According to PET-OMat-S (machine-learned potential), B2 VRu (space group Pm-3m) has a formation energy of -0.22 eV atom⁻¹.
At the DFT (PBE) level, In3Sn (space group I4/mmm) (remark: doubtful: it includes the strain energy of another functional's geometry) shows a formation energy of 0.02 eV atom⁻¹.
According to DFT (PBEsol), Ta2NbN3 (space group P-6) has a formation energy of -1.34 eV atom⁻¹.
According to DFT-LDA, B2 AlIr has a formation energy of -0.92 eV atom⁻¹. Experimentally, it has a formation enthalpy of -185 kJ/mol (give or take 0.018, by direct synthesis calorimetry).